Computed values

Within MACE-MPA-0 (machine-learned potential), monoclinic C1 Cu4 O6 Si1 (space group C2, #5) is found to have an enthalpy of formation of -1.16 eV per atom.

Within DFT (PBE), monoclinic Nb1 O10 P1 Ta2 (space group Pm, #6) (lattice fixed to that of Ta2NbVO10) is found to have an average nearest-neighbour interatomic distance of 1.801 Å and an average of the 5 shortest interatomic distances from the P site of 1.768 Å.

tetragonal Co4 Mn1 Ni3 (space group P-4m2, #115) (+1% strain applied along the [001] axis) was studied in DFT-LDA, where its total magnetic moment per atom equals 1.34 μB per atom.

Within r2SCAN meta-GGA, cubic As3 In4 P1 (space group P-43m, #215) ((001) in-plane biaxial strain of +2.4%) (remark: doubtful: differences from other cells or methods may come from unequal k-meshes, smearings or other settings) is found to have a lowest zone-centre optic mode frequency (negative when imaginary) of 56.36 cm^-1.

Within r2SCAN meta-GGA, rhombohedral Ag2 Cu3 (space group R-3m, #166) is found to have an enthalpy of formation of 0.11 eV per atom.

hexagonal C2 Hf1 Si1 (space group P63mc, #186) ((10-10) in-plane biaxial strain of +1.5%) was studied in r2SCAN meta-GGA, where its V/N equals 13.4 Å³ per atom.

tetragonal Cu1 Sc1 Se4 Zn2 (space group I-42m, #121) ((001) in-plane biaxial strain of -1%) was studied in DFT (PBE), where its theoretical E_gap equals 1.29 eV.

Within DFT (PBE), rhombohedral Co3 Zn2 (space group R-3m, #166) (spin polarization neglected) is found to have a lattice parameter a of 2.562 Å, a unit-cell parameter c of 30.57 Å, a theoretical density of 8.819 g/cm³ and an average nearest-neighbour interatomic distance of 2.476 Å.

Within AM05, NiHfO3 (space group R-3) (remark: doubtful: it includes the strain energy of another functional's geometry) is found to have an enthalpy of formation of -2.24 eV per atom.

Within DFT (PBE), Hf3Ti2N5 (space group R-3m) (+1% uniaxial strain along [11-20], other dimensions held) is found to have an average nearest-neighbour interatomic distance of 2.206 Å, a shortest bond length from Ti to its first coordination sphere of 2.177 Å and a maximum first-shell Ti–neighbour separation r_max of 2.210 Å.

Within DFT (PBEsol), tetragonal As2 Hf1 Li5 N1 (space group P4/mmm, #123) (remark: doubtful: two programs disagree under PBEsol) is found to have a lowest zone-centre optic mode frequency (negative when imaginary) of -97.07 cm^-1.

Within DFT (PBEsol), monoclinic Pb7 Se6 Te1 (space group C2/m, #12) (remark: doubtful: the gap is so narrow that the bands may be inverted) is found to have a harmonic mean of the directional hole effective masses of 0.097 m0.

trigonal B1 In1 N1 P1 (space group P3m1, #156) was studied in r²SCAN+D3(BJ)-ATM, where its enthalpy of formation equals -0.26 eV per atom.

Within PBE+U, GdFeO3-type bismuth manganite is found to have a maximum site-projected spin moment of 3.940 μ_B. Experiment gives BiMnO3 (monoclinic perovskite, C2) an ordered moment of 3.2 μB (for Mn, 20 K, neutron powder diffraction).

Within DFT (PBEsol), cubic Cl3 Li1 Tl1 (space group Fm-3m, #225) is found to have a conduction-band effective mass of 0.23 m0.

Within DFT (PBEsol), rhombohedral Al1 Ga1 P2 (space group R3m, #160) is found to have a lattice parameter a of 3.857 Å, a unit-cell parameter c of 18.90 Å, a theoretical density of 3.246 g/cm³, an average nearest-neighbour interatomic distance of 2.361 Å, a shortest bond length from Ga to its first coordination sphere of 2.360 Å and a maximum first-shell Ga–neighbour separation r_max of 2.362 Å.

SnGe2SiO8 (space group Pmmm) (-1.5% biaxial strain in the (001) plane) was studied in rigid-ion Morse (force field), where its V/N equals 9.5 Å³ per atom.

Within PBEsol0, tetragonal Au1 Na1 Se1 (space group P4/nmm, #129) (remark: doubtful: the run may have ended in a false, metastable or unconverged electronic or spin state) is found to have a theoretical E_gap of 0.63 eV.

orthorhombic F4 Fe1 Mn1 (space group Cmmm, #65) was studied in PET-OMat-S (machine-learned potential), where its bulk modulus B equals 86 GPa.

cubic LiH (lithium hydride) (space group Fm-3m, #225) (-1.5% strain applied along the [110] axis) was studied in DFT-LDA (remark: without LO-TO splitting), where its highest optical phonon frequency at Γ equals 693 cm^-1. In experiments on unstrained LiH (Fm-3m), the highest zone-centre phonon is 590.4 cm⁻¹ (zone-centre TO phonon).

Within HSE03, trigonal TiO2 (titanium dioxide) (space group P3221, #154) ((0001) in-plane biaxial strain of +2.4%) is found to have a theoretical minimum direct band gap of 4.611 eV. Experimentally, unstrained TiO2 (anatase, I41/amd) has a smallest direct gap of 3.98 eV (experiment quoted from earlier work).

trigonal Mo1 S3 Se5 W3 (space group P3m1, #156) was studied in GFN1-xTB (tight binding), where its V/N equals 18.3 Å³ per atom.

trigonal Ge2 S3 Te1 (space group P3m1, #156) was studied in PBE+D3(BJ), where its theoretical density equals 4.847 g/cm³, its average nearest-neighbour interatomic distance equals 2.511 Å, its lattice parameter a equals 3.435 Å, its unit-cell parameter c equals 12.37 Å and its average of the 6 shortest interatomic distances from the Ge site equals 2.563 Å.

Within r2SCAN meta-GGA, tetragonal ZrGeO4 (zirconium germanate) (space group I-4m2, #119) (remark: without LO-TO splitting) is found to have a highest optical phonon frequency at Γ of 729 cm^-1. Experimentally, ZrGeO4 (I41/a) has a highest zone-centre phonon of 802 cm⁻¹ (powder, Raman spectroscopy).